Calculated properties

When FeNbS₄ (P-6m2, no. 187) is calculated with DFT-LDA, the net moment is 0.2 μB/atom.

When FeNbTe₂Se₂ (P-6m2, no. 187) is calculated with rVV10 (remark: without LO-TO splitting), the top optical phonon is 260 cm-1.

We ran DFT (PBE) on monoclinic cobalt diantimonide (remark: doubtful: it includes the strain energy of another functional's geometry) and found that its energy of formation is -0.2 eV/atom. When it is measured, the formation enthalpy is -54 kJ/mol (298 K).

We ran DFT-LDA on ScZnAlO4 (R3m) (-0.75% biaxial strain in the (0001) plane) and found that its lattice constant a is 3.165 Å, its lattice constant c is 25.20 Å, its density is 4.588 g/cm³, its mean distance to the nearest neighbour is 1.905 Å, its shortest distance from Zn to its first shell of neighbours is 1.924 Å and its longest distance from Zn to its first shell of neighbours is 1.951 Å.

We ran PET-MAD-S 1.6 (machine-learned potential) on WMoSi₄ (C2/m, no. 12) (+3% uniaxial strain along [001]) and found that its volume is 14 Å³/atom.

When Pb₂HfZrO₆ (P4/mmm, no. 123) (at 5 GPa) is calculated with SevenNet-0 (machine-learned potential), the lowest optical phonon at the zone centre (negative if imaginary) is -131.0 cm⁻¹.

We ran DFT (PBE) on YLuO₃ (P3m1, no. 156) and found that its theoretical band gap is 4.1 eV.

We ran DFT (PBE) on Mn₃Au₂Al (Fd-3m, no. 227) and found that its net moment is 2.0 μB/atom.

When Cr (Im-3m) (at 9 GPa) is calculated with CHGNet 0.3.0 (machine-learned potential), the volume is 11 Å³/atom. Experiment gives Cr (Im-3m) at ambient pressure a volume of 11.99 Å³/atom (diffraction).

When MgZnO₂ (R-3m, no. 166) is calculated with DFT (PBEsol), the lowest optical phonon at the zone centre (negative if imaginary) is 164.7 cm⁻¹ and the mean electronic relative permittivity is 4.030.

We ran DFT (PBE) on CoSnN2 (P3m1) and found that its energy of formation is 0.5 eV/atom.

When Ga₄TeSe₃ (P3m1, no. 156) is calculated with HSE06 hybrid DFT (remark: doubtful: it includes the strain energy of another functional's geometry), the energy relative to the P-3m1 order with 17% unlike pairs is -0.238 meV/atom.